DFT results

When HgZn5S4Se2 (space group P1) is calculated with HSEsol, the calculated max. energy gap near E_F is 1.819 eV and the calculated energy gap between occupied and unoccupied states is 1.819 eV.

When neutral antisite As on the Sb sublattice (As_{Sb}) in In4PAsSb2 (space group I-42m) (32-atom host supercell) is calculated with HISS, the calculated max. energy gap near E_F is 0.562 eV and the calculated energy gap between occupied and unoccupied states is 0.562 eV.

When a neutral La-on-Bi antisite (site 1 of 2) in LaBi2AlO6 (space group R3) (30-atom cell) is calculated with r2SCAN, the calculated max. energy gap near E_F is 3.054 eV and the calculated energy gap between occupied and unoccupied states is 3.054 eV.

When Rb substituting for K in KGeTe3 (space group P-1) (1 in 6) is calculated with HSE06, the calculated max. energy gap near E_F is 1.319 eV and the calculated energy gap between occupied and unoccupied states is 1.319 eV.

When a substitutional P impurity at the Se site (P_{Se}) in Ag3TeSe3Br (space group R3m) (1 of 12 replaced) is calculated with r2SCAN (remark: doubtful), the calculated max. energy gap near E_F is 0.563 eV.

Experimentally, Ga2Al3N5 (alloy, P63mc) has a band gap of 5.0 eV (film, 10 K, band-edge photoluminescence peak). We ran optB86b-vdW on a substitutional Sn impurity at the Al site (Sn_{Al}) (site 2 of 2) in Ga2Al3N5 (space group Imm2) (1 of 15 replaced) and found that its calculated max. energy gap near E_F is 2.673 eV and its calculated energy gap between occupied and unoccupied states is 0.000 eV.

We ran HSE03 on VInSbF6 (space group P3) and found that its calculated max. energy gap near E_F is 2.298 eV, its calculated energy gap between occupied and unoccupied states is 2.298 eV and its largest local magnetic moment (spin contribution) is 2.692 μB.

When undoped CuInS2 (chalcopyrite, I-42d) is measured, the band gap is 1.55 eV. We ran r2SCAN on Ga substituting for In in CuAu-ordered CuInS2 (space group P-4m2) (1 in 8) and found that its calculated max. energy gap near E_F is 0.388 eV and its calculated energy gap between occupied and unoccupied states is 0.388 eV.

When K2LiBO3 (space group C2) is calculated with HSE06, the calculated max. energy gap near E_F is 5.389 eV and the calculated energy gap between occupied and unoccupied states is 5.389 eV.

When neutral antisite Se on the Nb sublattice (Se_{Nb}) in LiAg2NbSe4 (space group P-42m) (32-atom host supercell) is calculated with LDA, the calculated max. energy gap near E_F is 1.216 eV and the calculated energy gap between occupied and unoccupied states is 0.000 eV.

We ran HSE06 on an ultrathin sheet of CuC2NH2Br and found that its calculated max. energy gap near E_F is 1.875 eV and its calculated energy gap between occupied and unoccupied states is 1.875 eV.

When a substitutional Si impurity at the As site (Si_{As}) in a sheet of GeAsSe (1 of 12 replaced) is calculated with HISS (remark: doubtful: the step to a band edge, which was taken from another method's bands, may not hold here), the calculated max. energy gap near E_F is 1.138 eV.

When ZrSiO4 (phase not stated) is measured, the band gap is 6.5 eV. When reidite (ZrSiO4) (space group I4_1/a) is calculated with DSH, the calculated max. energy gap near E_F is 7.304 eV and the calculated energy gap between occupied and unoccupied states is 7.304 eV.

We ran DD-r2SCANH on N substituting for O in CsCOF3 (space group P21/c) (1 in 4) and found that its calculated max. energy gap near E_F is 7.074 eV, its calculated energy gap between occupied and unoccupied states is 7.074 eV, its total magnetization of the cell is 1 μB and its largest local magnetic moment (spin contribution) is 0.606 μB.

We ran HSE06 on CdZn5S6 (space group R3) and found that its calculated max. energy gap near E_F is 3.073 eV and its calculated energy gap between occupied and unoccupied states is 3.073 eV.

When Sb substituting for Zr in ZrF4 (space group I41/amd) (1 in 8) is calculated with HSE06, the calculated max. energy gap near E_F is 3.350 eV, the calculated energy gap between occupied and unoccupied states is 1.605 eV, the total magnetization of the cell is 1 μB and the largest local magnetic moment (spin contribution) is 0.269 μB.